Calculated properties

ScTaRuFe (F-43m), (1 1 0) surface plane, 8.7 Å thick film; r2SCAN; surface energy 2.5 J/m2
Ce2InGe2 (P4/mbm), Va(In) (q = 0), 30-site supercell; r2SCAN; density of states within about 0.4 eV of the Fermi level 0.888 states/eV per atom; spin polarisation near the Fermi level 55.58 %; net spin moment of the cell 11.92 μB; largest spin moment on one atom 0.909 μB
low-temperature orthorhombic La2NiO4; r2SCAN; density of states within about 0.4 eV of the Fermi level 0.215 states/eV per atom; spin polarisation near the Fermi level -66.99 %; largest spin moment on one atom 1.497 μB; vs measured: ordered moment = 1.7 μB (for Ni, roughly, by neutron diffraction)
Fe6Co5Pd (P-3m1), Au(Co) (site 3 of 3), 1 out of 15; PBEsol; lattice constant a 4.025 Å; lattice constant c 9.955 Å; mean distance from the doped site to its 8 nearest neighbours 2.555 Å; change in volume per atom 1.679 %
Ti2Pd2GaBi (I-42d), (110) surface, 8.6 Å film; HSE03; electron affinity 3.9 eV
CSi7 (C2/m), (1 0 0) surface plane, 7.5 Å thick film; HSE06; work function 5.0 eV
ordered Rb0.5Na0.5HgBr3 (R-3); PET-OMat-S (machine-learned potential) (remark: without LO-TO splitting); highest zone-center phonon frequency 144 cm-1
Sr2Ru2As2N (C2/m), Ge substituting for As, 1 in 8; rev-vdW-DF2; density of states within about 0.4 eV of the Fermi level 0.498 states/eV per atom
Pd5CuIn2 (Pbam), Va(In) (q = 0), 32-site supercell; r2SCAN; density of states within about 0.4 eV of the Fermi level 0.476 states/eV per atom
CaCoSi (P4/nmm), (1 0 0) surface plane, 17.4 Å thick film; PBEsol; surface energy 1.4 J/m2
Ba2PbF6 (Immm), (0 0 1) surface plane, 19.2 Å thick film; PBEsol+D3(BJ); electron affinity 0.7 eV
SrMn2F6 (P-31m), (10-11) surface plane, 7.0 Å thick film; PET-OMat-S (machine-learned potential); surface energy 0.4 J/m2
La2NiZnO6 (R-3), (11-20) surface plane, 11.0 Å thick film; CHGNet 0.3.0 (machine-learned potential); surface energy 0.7 J/m2
ordered LuTe0.5Se0.25S0.25 (P2/m); HSE06; bulk modulus 79 GPa
Rh5AuIn4 (P4/mmm), Pd(Rh) (next to 8 In and 6 Rh), 1 out of 20; N12; density of states within about 0.4 eV of the Fermi level 0.553 states/eV per atom
Ti2TaMo6 (C2/m); r2SCAN; density of states within about 0.4 eV of the Fermi level 0.812 states/eV per atom
PdS (P4_2/mmc), (1 0 1) surface plane, 9.1 Å thick film; PET-MAD-S 1.6 (machine-learned potential); surface energy 0.9 J/m2
HfZrTaS6 (P312), neutral Zr interstitial, 27-atom cell; LDA; density of states within about 0.4 eV of the Fermi level 0.415 states/eV per atom
MoRh4 (I4/m), (1 1 0) surface plane, 8.5 Å thick film; rev-vdW-DF2 (remark: doubtful: it includes the strain energy of another functional's geometry); surface energy 2.9 J/m2
La4CuZn (P4/mmm); MACE-MPA-0 (machine-learned potential) (remark: without LO-TO splitting); highest zone-center phonon frequency 119 cm-1
Ti3Te4 (C2/m), (1 1 0) surface plane, 3.6 Å thick film; r2SCAN; work function 4.4 eV
Au5Cu4Ge (P4/mmm), (1 1 0) surface plane, 8.8 Å thick film; r2SCAN (remark: doubtful); density of states within about 0.2 eV of the Fermi level 0.332 states/eV per atom
Ga3NAs2 (C222_1), Pb(Ga) (next to 2 N), 1 out of 12; PBEsol+D3(BJ) (remark: doubtful: it includes the strain energy of another functional's geometry); substitution energy 2.0 eV
Ir (I4/mmm), Re substituting for Ir, 1 in 36; WC; density of states within about 0.4 eV of the Fermi level 0.930 states/eV per atom
LuZn2 (Imma), (1 1 0) surface plane, 9.1 Å thick film; HSE06; work function 3.4 eV
LaCu2P2, (10-11) thin film, thickness ≈ 12 Å, indices referred to the ordered cell, Hf substituted for the outermost La; r2SCAN; work function 5.0 eV
SiC2N4 (Pn-3m); HSE06+BSE; binding energy of the lowest direct exciton 2.096 eV; energy of the lowest bright exciton 4.165 eV; onset of strong absorption (10 per μm) 4.038 eV; reflectance at 589 nm 8.497 %; refractive index at 589 nm 1.823
NbWGe4 (C2/m); r2SCAN; volume 16 Å³/atom
YCuOSe (P4/nmm); PBEsol; elastic Debye temperature 335.3 K
Ba2CaSnTe4 (P2/m), neutral Te vacancy (next to 3 Ba, 2 Ca and 1 Sn), 32-atom cell, from the pure elements; HSE06 (remark: doubtful: it includes the strain energy of another functional's geometry); formation energy 3.8 eV
Mg2NiO4 (Cmmm); LDA; volume 10 Å³/atom
Mg2Ir5AlB2 (P4/mbm), Fe(Ir) (4-fold site), 1 out of 20; HSE06 (remark: doubtful: it includes the strain energy of another functional's geometry); substitution energy 1.1 eV